We ran vdW-DF2 on rhombohedral Ni9 Ti1 Y1 Zr1 [#160] (-1% (0001) biaxial strain) and found that its DOS within ~0.4 eV of EF is 1.071 states/eV per atom.

We ran HSE06 on hexagonal Pt3 V1 [#194] and found that its mean atomic volume is 14.7 Å³ per atom. As measured, Pt3 V1 (Pm-3m) has a volume of 14.49 Å³/atom (diffraction).

We ran PBEsol on monoclinic Co1 Se8 V4 [#12] (constrained to the Ti4CoSe8 lattice) and found that its DOS within ~0.4 eV of EF is 0.834 states/eV per atom, its spin polarization ratio near the Fermi energy is 13.29 % and its largest on-site spin moment is 0.697 μ_B.

We ran MACE-MPA-0 (machine-learned potential) on trigonal Hg3 Mg3 Se2 Te4 [#156] and found that its elastic modulus C44 is 11.54 GPa, its Poisson's ratio νH in the Hill approximation is 0.334, its longitudinal wave speed cL in a polycrystal is 3.050 km/s, its transverse sound velocity vt of the polycrystalline aggregate is 1.523 km/s and its Debye temperature from elastic wave velocities is 158.0 K.